TaMo3 in Pm-3m, cubic
functional: r2SCAN meta-GGA
density of states N(E) averaged over approximately E_F ± 0.2 eV: 1.414 states/eV per atom
average Fermi velocity: 3.384 10⁵ m/s

SnSi7 in P-43m, cubic, ε_biax = +0.5% in the (001) plane
functional: PBE0
calculated band gap E_g: 1.5 eV

Nb4AsP3 in C2, monoclinic, ε_biax = +2.25% in the (010) plane
functional: GGA-PBE
strain-induced change in total energy: 17.70 meV/atom
mean in-plane stress (negative in compression): 7.482 GPa

VWSSe3 in P3m1, trigonal
functional: PBE+D3(BJ)
volume per atom: 19 A^3/atom

ZrNb2N3 in Immm, orthorhombic, ε_biax = +1% in the (001) plane
functional: GGA-PBEsol
volume per atom: 11 A^3/atom

Zn2SSe in P3m1, trigonal, ε_biax = -2.4% in the (0001) plane
functional: GGA-PBEsol
volume per atom: 20 A^3/atom

cubic strontium hafnium oxide, at a pressure of 6 GPa
functional: GGA-PBE
calculated band gap E_g: 3.8 eV
expt.: SrHfO3 (cubic perovskite, Pm-3m) at ambient pressure: band gap 6.1 eV

Pb4SSe2Te in P3m1, trigonal
functional: PET-OMAD-S (machine-learned potential)
remark: without LO-TO splitting
maximum zone-center phonon frequency (no LO-TO splitting): 204 cm⁻¹

ScGaO3 in R32, rhombohedral
functional: revPBE
calculated minimum direct band gap: 3.800 eV

NaMn2InTe4 in I-42m, tetragonal, under uniaxial strain of +4.5% in the [110] direction
functional: GGA-PBE
conduction-band effective mass: 0.95 mₑ

TaNb3O8 in C2/m, monoclinic, under uniaxial strain of -1% in the [100] direction
functional: GGA-PBE
density of states N(E) averaged over approximately E_F ± 0.4 eV: 0.474 states/eV per atom
strain-induced change in total energy: 0.619 meV/atom
tension-positive uniaxial stress: -1.468 GPa

LaHfNO2 in Pmma, orthorhombic
functional: MACE-MPA-0 (machine-learned potential)
volume per atom: 14 A^3/atom

wurtzite zinc telluride
functional: r2SCAN meta-GGA
volume per atom: 29 A^3/atom
expt.: volume 27.59 Å³/atom (diffraction)

ZrSnS2Se2 in Cm, -2.4% biaxial strain in the (100) plane
functional: r2SCAN+D3(BJ)
a-axis length: 13.71 Å
unit-cell parameter b: 3.639 Å
cell parameter along the c axis: 6.376 Å
calculated density: 4.999 g cm⁻³
mean NN distance: 2.582 Å
minimum distance from Se to its nearest neighbors: 2.657 Å

Sr4Fe6O13 in Fmm2, orthorhombic
functional: PBE+U
E_f: -2.2 eV atom⁻¹

Zr3SiO8 in P4/mmm, tetragonal, with the lattice vectors of Zr3TiO8
functional: GGA-PBE
conduction-band effective mass: 0.29 mₑ

MgGePb2N4 in Ama2
functional: PET-OMat-S (machine-learned potential)
volume per atom: 16 A^3/atom

MoReS4, freestanding sheet, biaxially strained in plane by +1.6%
functional: GGA-PBE
lowest optical phonon frequency at Γ (imaginary shown as negative): 120.1 cm⁻¹

fluorite-type scandium(II) hydride in Fm-3m, cubic, ε_biax = +3% in the (001) plane
functional: DFT-LDA
remark: without LO-TO splitting
maximum zone-center phonon frequency (no LO-TO splitting): 1209 cm⁻¹

Al5P4Sb in Imm2, orthorhombic
functional: GFN1-xTB (tight binding)
lowest optical phonon frequency at Γ (imaginary shown as negative): 39.85 cm⁻¹

SnGeSi4 in Imm2, +1% biaxial strain in the (001) plane
functional: GGA-PBEsol
volume per atom: 23 A^3/atom

BaPbTi2O6 in Cm, monoclinic
functional: GGA-PBEsol
remark: doubtful: it relaxed to a cell whose proportions differ from the given one's by over 8%
calculated band gap E_g: 2.3 eV

Hf2ZrTiO8 in P-42m, +2.4% biaxial strain in the (001) plane, other dimensions held
functional: r2SCAN meta-GGA
mean in-plane stress (negative in compression): 12.28 GPa

CaMg2Sb2 in P-3m1, trigonal
functional: GW (G0W0@PBE)
calculated minimum direct band gap: 2.047 eV

GeSiO4 in Pmn2_1, orthorhombic
functional: rigid-ion Morse (force field)
volume per atom: 9 A^3/atom

FeCo2Ni in C2/m, monoclinic, under uniaxial strain of +3% in the [010] direction
functional: GGA-PBE
maximum first-shell bond length around nickel: 2.570 Å
average transverse strain: -1.003 %

CuBe4P3 in P-6m2, hexagonal, at a pressure of 1 GPa
functional: GGA-PBEsol
volume per atom: 12 A^3/atom

Co4NiSi10 in Immm, orthorhombic, ε_biax = +1.6% in the (001) plane
functional: r2SCAN meta-GGA
density of states N(E) averaged over approximately E_F ± 0.4 eV: 0.279 states/eV per atom
mean in-plane stress (negative in compression): 4.815 GPa

ScYN2 in P4/mmm, tetragonal
functional: r2SCAN meta-GGA
E_f: -2.0 eV atom⁻¹

Ga3Al2Sb5 in R3m, rhombohedral, under uniaxial strain of -1.5% in the [11-20] direction
functional: GGA-PBE
average transverse strain: 0.342 %

Ga3AsSb2 in Imm2, orthorhombic, shear strain of +3.6% between the [010] and [001] directions
functional: PBE0
calculated minimum direct band gap: 1.255 eV

orthorhombic stannous sulfide in Pnma, orthorhombic
functional: rVV10
K_0: 32 GPa
expt.: bulk modulus 36.6 GPa (synchrotron powder XRD under pressure)